Computed values

[r²SCAN] MnGa [Pm-3m], on the lattice of MnNi: magnetization M = 0.00 μB/atom
[PBE] MnRu2Si [Fm-3m], on the lattice of MnFe2Si: magnetization M = 0.70 μB/atom
[PBEsol] α-Cr₂O₃, +2% biaxial strain in the (10-10) plane, other dimensions held: magnetization M = 0.00 μB/atom
[vdW-DF-cx] CuCrTe2 [P-3m1]: magnetization M = 0.78 μB/atom
[PBE] Mn₃AgN [P4̄m2, #115], -1% biaxial strain in the (001) plane: magnetization M = 0.00 μB/atom
[SCAN] MnBiS₂Cl [C2/m, #12], +1% biaxial strain in the (001) plane: magnetization M = 1.00 μB/atom
[PBE] Ni₂Cu₃Al [Pm, #6], +2.4% biaxial strain in the (001) plane: magnetization M = 0.09 μB/atom
[PBEsol] Co2Cu3 [R-3m]: magnetization M = 0.63 μB/atom
[PBE] CoAl₄ [R3̄m, #166]: magnetization M = 0.11 μB/atom
[r²SCAN] VSnS₃Se [P3m1, #156]: magnetization M = 0.17 μB/atom
[PBEsol] MnNF [Pmn2₁, #31], -2% uniaxial strain along [001]: magnetization M = 0.66 μB/atom
[PBE] VWSe₂Te₂ [P3m1, #156]: magnetization M = 0.15 μB/atom
[r²SCAN] PrFeS₃ [Pm3̄m, #221]: magnetization M = 1.07 μB/atom
[PBE] Cr₅Te₈ [P3̄m1, #164], -2% biaxial strain in the (0001) plane: magnetization M = 1.10 μB/atom; vs measured: unstrained CrTe1.6 (alloy, C2/m): saturation moment per atom = 0.9231 μB (saturation magnetization)
[PBE+U] MgCoTi2O6 [R3], on the lattice of MgMnTi2O6: magnetization M = 0.30 μB/atom
[PBEsol] FeCo₃Ni₃Ge [P4mm, #99], -1.2% uniaxial strain along [100]: magnetization M = 0.93 μB/atom
[PBEsol] CdFeTe₂ [P4̄m2, #115], +3% biaxial strain in the (001) plane: magnetization M = 0.00 μB/atom
[PW91] L12 Ni₃Fe: magnetization M = 1.19 μB/atom; vs measured: saturation moment per atom = 1.22 μB (single crystal, 300 K, atomically ordered, volume magnetization)
[PBEsol] RhCoAs [Pnma, #62], +2.4% uniaxial strain along [010]: magnetization M = 0.12 μB/atom
[PBE+U] LiCu₂CrF₇ [C2/c, #15]: magnetization M = 0.36 μB/atom
[r²SCAN] Bi₄CrAl₇O₁₈ [P2, #3]: magnetization M = 0.10 μB/atom
[PBE+U] RbGdTa2O7 [P4/mmm]: magnetization M = 0.64 μB/atom
[r²SCAN] Sr3CaMn2O6 [Cm]: magnetization M = 0.63 μB/atom
[AM05] Fe2Pt2Ni3 [I4/mmm]: magnetization M = 0.86 μB/atom
[PBE+U] Fe₂MnO₅ [Cmcm, #63]: magnetization M = 1.62 μB/atom
[revPBE] Ba₃TaTi₂O₉ [P4/mmm, #123], -3% uniaxial strain along [100]: magnetization M = 0.02 μB/atom
[PBEsol] CsFe2SiAs [I4mm], +0.5% biaxial strain in the (001) plane: magnetization M = 0.47 μB/atom
[PBE] Mn₂ZnAl [P4/mmm, #123], -0.8% uniaxial strain along [001]: magnetization M = 1.26 μB/atom
[PBEsol] Fe2Co3Ni3 [Pmmm]: magnetization M = 1.47 μB/atom
[AM05] CaMnFeP₂ [I4̄m2, #119]: magnetization M = 0.07 μB/atom
[PBE] MnGa₄ [Im3̄m, #229], -3% uniaxial strain along [110]: magnetization M = 0.00 μB/atom
[r²SCAN] Cs₃HoBr₆ [Fm3̄m, #225]: magnetization M = 0.40 μB/atom